211 MAX phase chromium aluminum carbide | r2SCAN+rVV10 | E_f: -0.14 eV/atom
orthorhombic iron orthosilicate (Pnma, orthorhombic) | rVV10 (remark: in its own antiferromagnetic order) | total magnetic moment per atom: 0.00 μB/atom
alpha-arsenic tritelluride (C2/m, monoclinic) | revTPSS | polycrystalline shear modulus G: 18.9 GPa | polycrystalline Young's modulus E: 44.9 GPa | effective isotropic Poisson ratio: 0.185 | single-crystal elastic constant C11: 38.2 GPa | single-crystal elastic constant C12: 5.7 GPa | single-crystal elastic constant C13: 6.8 GPa
β-Ag8SnSe6 | HSEsol (remark: it relaxed far from the starting structure) | calculated energy gap: 0.72 eV [expt.: band gap 0.8 eV (powder, optical absorption)]
zirconium tin carbide MAX phase | r2SCANh | E_f: -0.90 eV/atom
NaCl-type cesium fluoride | r2SCAN+D4 | lattice parameter a: 5.996 Å [expt.: a = 6.014 Å (NaCl structure, 298 K)]
cubic Laves phase HoPt2 | OFR2 | volume per atom: 18.1 Å³/atom [expt.: volume 18.23 Å³/atom (diffraction)]
tetragonal mercury(I) chloride (I4/mmm, tetragonal), structure relaxed with r2SCAN+rVV10 | CAM-B3LYP | calculated minimum vertical gap between the valence and conduction bands: 6.58 eV
B2 ScPd, based on the r2SCAN crystal structure | RPA | E_f: -0.93 eV/atom [expt.: formation enthalpy -178 kJ/mol (give or take 0.023, by direct synthesis calorimetry)]
rutile manganese(II) fluoride (P42/mnm, tetragonal) | vdW-DF3-opt2 | polycrystalline shear modulus G: 26.9 GPa | polycrystalline Young's modulus E: 73.6 GPa | effective isotropic Poisson ratio: 0.367 | single-crystal elastic constant C11: 104 GPa | single-crystal elastic constant C12: 85.6 GPa | single-crystal elastic constant C13: 75.6 GPa [expt.: shear modulus 30.84 GPa (rutile, 298 K, Hill average from single-crystal elastic constants, resonance), Poisson's ratio 0.346 (rutile, 298 K, Hill average from single-crystal elastic constants, ultrasonic pulse), C11 103 GPa (rutile, single crystal, ultrasonic light diffraction), C12 81.6 GPa (rutile, single crystal, ultrasonic light diffraction), C13 70.9 GPa (295 K, average of earlier room-temperature measurements)]
tetragonal dinickel boride (I4/mcm, tetragonal) | PBEsol | lattice parameter a: 4.918 Å | unit cell dimension c: 4.211 Å [expt.: a = 4.99, c = 4.244 Å (CuAl2 type)]
calcite-type cadmium carbonate | BEEF-vdW | bulk modulus B_0: 84 GPa [expt.: bulk modulus 98 GPa (powder, 295 K, X-ray P-V data to 7.3 GPa)]
cubic triiron silicide (Fm-3m, cubic) | MS2 | lattice parameter a: 5.547 Å [expt.: a = 5.64 Å]
rhombohedral YbFe2O4 (R-3m, rhombohedral) | RPBE | total magnetic moment per atom: 0.07 μB/atom
C15 YFe2 (Fd-3m, cubic) | PBEsol | spin magnetic moment μ_S on the iron atom: 1.69 μB [expt.: ordered moment 1.77 μB (MgCu2 type, for Fe)]
rutile magnesium fluoride, based on the r2SCAN crystal structure | an optimally tuned hybrid | calculated energy gap: 13.31 eV [expt.: band gap 12.4 eV (reflectance)]
RhSb3 (Im-3) | PBE | lattice parameter a: 9.374 Å [expt.: a = 9.232 Å (skutterudite, 298 K)]
monoclinic Tl2CeP2S7 (P21/c, monoclinic) | PBE+D3 (remark: D3 may have made this false) | total magnetic moment per atom: 0.04 μB/atom
cubic Ce3Pd3Bi4 (I-43d, cubic) | revPBE | lattice parameter a: 10.136 Å [expt.: a = 10.052 Å (X-ray diffraction)]
half-Heusler LiCdP (F-43m, cubic), based on the r2SCAN crystal structure | G0W0 and the Wannier-Mott model, for the lowest exciton, which may be dark or indirect (remark: with the binding by the Wannier–Mott model) | calculated E_g (optical): 1.43 eV [expt.: band gap 1.3 eV (half-Heusler)]
cubic tricobalt tetroxide | r2SCAN | E_coh: 5.01 eV/atom [expt.: cohesive energy 3162 kJ/mol (standard enthalpy of atomisation at 298 K)]
Tm2CdS4 (Fd-3m) | PBE | E_f: -1.70 eV/atom
braunite Mn7SiO12 | RPBE (remark: in the listed cell's axes, as a mean over any domains of the calculated Fdd2 structure) | single-crystal elastic constant C11: 225 GPa | single-crystal elastic constant C12: 104 GPa | single-crystal elastic constant C13: 109 GPa | single-crystal elastic constant C33: 261 GPa | single-crystal elastic constant C44: 70.1 GPa | single-crystal elastic constant C66: 49.2 GPa
spinel CuRh2S4 (Fd-3m) | revTPSS | volume per atom: 16.8 Å³/atom [expt.: volume 16.76 Å³/atom (diffraction)]
rhombohedral SnP2S6 (R3, rhombohedral), structure relaxed with r2SCAN+rVV10 | G0W0 and the Bethe-Salpeter equation, for the lowest exciton, which may be dark or indirect (remark: estimated for the indirect exciton, with the direct one at 2.38 eV) | calculated E_g (optical): 2.15 eV [expt.: band gap 2.3 eV (layered rhombohedral R3, single crystal, UV-Vis-NIR transmission)]
orthorhombic potassium cyanide (Pmmn, orthorhombic) | r2SCAN+D4 | E_f: -0.38 eV/atom [expt.: KCN (Fm-3m): formation enthalpy -113 kJ/mol (298 K)]
tetragonal Tl4PbTe3 (I4/mcm, tetragonal), structure relaxed with r2SCAN+rVV10 | mBJ | calculated energy gap: 0.44 eV [expt.: band gap 0.19 eV (tetragonal, single crystal, ellipsometry / UV-vis diffuse reflectance)]
orthorhombic Rb(H2SeO3)(HSeO3) (P212121, orthorhombic), based on the r2SCAN crystal structure | LC-ωPBE | calculated energy gap: 11.16 eV [expt.: optical gap 4.84 eV (single crystal, 293 K, optical absorption edge)]
tetragonal erbium phosphate (I41/amd, tetragonal) | r2SCAN | lattice parameter a: 6.835 Å | unit cell dimension c: 5.971 Å [expt.: a = 6.851, c = 5.997 Å (diffraction)]
RbTiO(PO4) (Pna21) | LDA | volume per atom: 13.4 Å³/atom [expt.: volume 13.91 Å³/atom (293 K, diffraction)]
2D layered perovskite cesium antimony iodide | r2SCAN | volume per atom: 47.5 Å³/atom [expt.: volume 45.73 Å³/atom (diffraction)]
tetragonal CeRhIn5 (P4/mmm, tetragonal) | PBEsol | E_f: -0.46 eV/atom